MoHfS4, 2D slab / DFT (r2SCAN) / E_vac − E_VBM 6.3 eV
ScBi2FeO6 (space group R3), -2% biaxial strain in the (0001) plane / SevenNet-0 (machine-learned potential) / strain energy Es 6.964 meV/atom / mean in-plane stress σ∥ (positive = tensile) -4.065 GPa
Pt2Te3 (space group R-3m), +3.6% uniaxial strain along [0001], other dimensions held / DFT-PBE / density of electronic states g(E) within roughly 0.2 eV on either side of the Fermi level 0.280 states/eV per atom
ilmenite TiCdO3 / rev-vdW-DF2 / calculated energy gap 3.0 eV; vs expt.: TiCdO3 (R-3): band gap 4.03 eV (film, 174.85 nm, UV-Vis transmission)
Ru3Al (space group Immm) / PET-OMat-S (machine-learned potential) / mean atomic volume 14 Å^3/atom
Na2PNO6 (space group Pm) / SevenNet-0 (machine-learned potential) / VRH shear modulus G 6.25 GPa / Young's modulus (Voigt–Reuss–Hill average) 16.46 GPa
NiCoFe (space group Imm2), +2% biaxial strain parallel to (001) / DFT-PBE / density of electronic states g(E) within roughly 0.2 eV on either side of the Fermi level 1.195 states/eV per atom / average band velocity magnitude at EF 2.405 10⁵ m/s / near-EF spin polarization -73.42 % / maximum atom-resolved spin moment 2.633 Bohr magnetons / strain energy Es 9.731 meV/atom / mean in-plane stress σ∥ (positive = tensile) 6.889 GPa
AuPdTi2 (space group Pmm2), uniaxially strained by -0.75% along [001] / DFT-PBEsol / cell length a 2.767 Å / lattice constant b 4.628 Å / c 4.864 Å / density 10.64 g/cm^3 / mean NN distance 2.755 Å / minimum distance from Pd to its nearest neighbors 2.761 Å
Ga3Hf5 (space group P63/mcm) / DFT (LDA) / density of electronic states g(E) within roughly 0.4 eV on either side of the Fermi level 0.732 states/eV per atom
SnSi3 (space group R3m), uniaxially strained by +1.5% along [11-20] / PET-OMAD-S (machine-learned potential) / strain energy Es 1.428 meV/atom / axial stress under uniaxial loading (tensile positive) 1.332 GPa
BiSnFeSr (space group I4/mmm), constrained to the SrFePbBi lattice / DFT-PBEsol / calculated energy gap 0.0 eV
Mn2Sb (space group P4/nmm), +2.25% shear strain between [001] and [110] / DFT-PBEsol (remark: not the ground state) / minimum distance from Sb to its nearest neighbors 2.648 Å / longest Sb–X distance (X = first-shell neighbor) 2.741 Å
Ga2InN2Sb (space group P3m1) / r2SCAN+rVV10 / formation enthalpy -0.1 eV/atom
In4Cu7Pd (space group P-3m1), uniaxially strained by -1% along [11-20] / PET-OMAD-S (machine-learned potential) / strain energy Es -1.287 meV/atom / axial stress under uniaxial loading (tensile positive) 1.859 GPa
AlInN2 (space group P3m1) / DFT-PBE / density 5.315 g/cm^3 / mean NN distance 1.987 Å / cell length a 3.344 Å / c 10.96 Å / mean distance d_avg of the 4 nearest atoms from the In site 2.132 Å
Li2RhAl (space group F-43m), +2.4% uniaxial strain along [110] / vdW-DF / mean atomic volume 14 Å^3/atom; vs expt.: unstrained Li2RhAl (F-43m): volume 13.57 Å³/atom (diffraction)
NiLuSi3 (space group Cmmm) / DFT-PBE / formation enthalpy -0.7 eV/atom
Cd3ZnTe4 (space group P-43m) / DFT-PBE / directionally averaged hole effective mass (harmonic mean) 0.152 m_e
NiP (space group P63/mmc), constrained to the NiAs lattice / DFT-PBEsol / magnetic moment per atom 0.0 μ_B/atom
orthorhombic SiSe2 (space group Ibam), +1.5% biaxial strain parallel to (001) / rev-vdW-DF2 / lowest optical-branch frequency at the BZ center (negative for an imaginary mode) 48.63 cm-1
PtNi3GeSi3 (space group Pm), +3% uniaxial strain along [100] / DFT-PBEsol / cell length a 5.423 Å / lattice constant b 3.360 Å / c 5.727 Å / density 8.404 g/cm^3 / mean NN distance 2.326 Å / minimum distance from Ge to its nearest neighbors 2.363 Å
GaBAs2 (space group R3m), +1% biaxial strain parallel to (10-10) / DFT-PBEsol / lowest optical-branch frequency at the BZ center (negative for an imaginary mode) 79.71 cm-1
BiLiO3 (space group R32) / DFT-PBEsol / density 7.381 g/cm^3 / mean NN distance 2.024 Å / cell length a 5.329 Å / c 28.97 Å
TiGe (space group P-3m1) / DFT (LDA) (remark: doubtful: it includes the strain energy of another functional's geometry) / formation enthalpy 0.1 eV/atom